With HISS, we obtain for Re substituting for Ge in LiNbO3-type ZnGeO3 (space group R3c) (1 in 8) (remark: doubtful) a calculated widest gap near the Fermi level of 3.352 eV.
With DFT-HSE06, we obtain for a neutral H vacancy in a sheet of LuHCl (24-atom cell) a calculated widest gap near the Fermi level of 0.231 eV and a calculated gap between filled and empty levels of 0.000 eV.
With DFT-HSE06, we obtain for zinc-site copper in Hg3Zn2Te5 (space group F222, orthorhombic) (site fraction 1/6) a calculated widest gap near the Fermi level of 0.569 eV and a calculated gap between filled and empty levels of 0.000 eV.
As measured, undoped CuI (F-43m) has a band gap of 3.12 eV. With B3LYP, we obtain for iodine-site sulfur in CuI (space group P-3m1, trigonal) (site fraction 1/18) (remark: doubtful: the k-mesh, or the interpolation on it, may be too coarse) a calculated widest gap near the Fermi level of 2.297 eV.
As measured, undoped SrTaNO2 (perovskite, I4/mcm) has a band gap of 2.2 eV. With DFT-HSE06, we obtain for a neutral vacant oxygen site in SrTaNO2 (space group I4cm, tetragonal) (periodic cell with 40 atoms) a calculated widest gap near the Fermi level of 1.616 eV and a calculated gap between filled and empty levels of 0.999 eV.
With DFT (LDA), we obtain for neutral antisite zinc on the barium sublattice in Ba2ZnUO6 (space group Fm-3m, cubic) (periodic cell with 30 atoms) a calculated widest gap near the Fermi level of 1.502 eV and a calculated gap between filled and empty levels of 1.502 eV.
Calculations on a neutral Ba vacancy (site 2 of 3) in Ba3CaTe4 (space group P2/c) (32-atom cell) with DFT-HSE06 yield a calculated widest gap near the Fermi level of 2.229 eV and a calculated gap between filled and empty levels of 0.000 eV.
With GFN1-xTB (tight binding), we obtain for a freestanding sheet of WSSe a calculated widest gap near the Fermi level of 2.126 eV and a calculated gap between filled and empty levels of 2.126 eV.
With DD-RSH-CAM, we obtain for germanium-site chromium in CaGeO3 perovskite (space group Pnma, orthorhombic) (site fraction 1/8) a calculated widest gap near the Fermi level of 4.395 eV, a calculated gap between filled and empty levels of 4.395 eV, a net spin moment of the cell of 2 μB and a largest spin moment on one atom of 1.847 μB.
With r2SCANh, we obtain for neutral antisite phosphorus on the copper sublattice (site 2 of 2) in MgCu2P2O8 (space group P1, triclinic) (periodic cell with 26 atoms) (remark: doubtful) a calculated widest gap near the Fermi level of 2.155 eV.
Calculations on AsNbO4 (space group Pc, monoclinic) with DD-r2SCANH yield a calculated widest gap near the Fermi level of 3.760 eV and a calculated gap between filled and empty levels of 3.760 eV.
As measured, undoped PbS0.5Se0.5 (alloy, Fm-3m) has a band gap of 0.33 eV (300 K). Calculations on Te substituting for S (site 1 of 3) in Pb2SSe (space group Pm) (1 in 12) with B3PW91 (remark: doubtful: the cells may differ in a second way, such as a distortion that only some of them made, so their differences needn't come from the stated change) yield a calculated widest gap near the Fermi level of 1.443 eV and a calculated gap between filled and empty levels of 1.443 eV.
With HISS, we obtain for BaCaSn2O6 (space group Pmn21, orthorhombic) a calculated widest gap near the Fermi level of 4.414 eV and a calculated gap between filled and empty levels of 4.414 eV.
Calculations on neutral antisite scandium on the yttrium sublattice (site 2 of 3) in Y3Sc2GaN6 (space group Cm, monoclinic) (periodic cell with 36 atoms) with DFT-HSE06 yield a calculated widest gap near the Fermi level of 1.726 eV and a calculated gap between filled and empty levels of 1.726 eV.
With DFT-HSE06, we obtain for RbNaMg2P2 (space group P4mm, tetragonal) a calculated widest gap near the Fermi level of 1.914 eV and a calculated gap between filled and empty levels of 1.914 eV.
Calculations on boron-site phosphorus in CuBC4N4 (space group P-43m, cubic) (site fraction 1/4) with DD-PBE0 yield a calculated widest gap near the Fermi level of 5.393 eV and a calculated gap between filled and empty levels of 5.393 eV.
Calculations on lead-site gold (site 2 of 2) in Pb2ZrTiO6 (space group R3m, rhombohedral) (site fraction 1/8) with DFT-r2SCAN yield a calculated widest gap near the Fermi level of 1.704 eV and a calculated gap between filled and empty levels of 0.737 eV.
Measurements on undoped Mg2SiO4 (forsterite, Pnma) find a band gap of 8.7 eV (300 K, normal-incidence specular reflectance). With DFT-HSE06, we obtain for silicon-site nickel in Mg2SiO4 (space group P-3m1, trigonal) (site fraction 1/6) (remark: doubtful: the run may have ended in a false, metastable or unconverged electronic or spin state) a calculated widest gap near the Fermi level of 3.354 eV, a calculated gap between filled and empty levels of 1.247 eV, a net spin moment of the cell of 2 μB and a largest spin moment on one atom of 1.555 μB.
With DD-r2SCANH, we obtain for In3Ga4AlAs8 (space group Amm2, orthorhombic) a calculated widest gap near the Fermi level of 0.979 eV and a calculated gap between filled and empty levels of 0.979 eV.
Calculations on Ra2ZnTeO6 (space group Fm-3m, cubic) with DFT-HSE06 yield a calculated widest gap near the Fermi level of 2.202 eV and a calculated gap between filled and empty levels of 2.202 eV.
Calculations on copper-site tellurium in 3R-LaCuO2 (dopant: Te, 12.5%) with DFT-HSE06 yield a calculated widest gap near the Fermi level of 2.637 eV, a calculated gap between filled and empty levels of 0.000 eV, a net spin moment of the cell of 1 μB and a largest spin moment on one atom of 0.434 μB.
Calculations on a neutral vacant gallium site (site 1 of 6) in InGa6Sb7 (space group P1, triclinic) (periodic cell with 28 atoms) with DFT-HSE06 yield a calculated widest gap near the Fermi level of 0.408 eV and a calculated gap between filled and empty levels of 0.000 eV.
Calculations on LaFBrI (space group R3m, rhombohedral) with r2SCAN+D4 yield a calculated widest gap near the Fermi level of 3.297 eV and a calculated gap between filled and empty levels of 3.297 eV.
With DFT-PBEsol, we obtain for a neutral argon interstitial in La2TaNbO8 (space group C2, monoclinic) (periodic cell with 24 atoms) a calculated widest gap near the Fermi level of 3.276 eV and a calculated gap between filled and empty levels of 3.276 eV.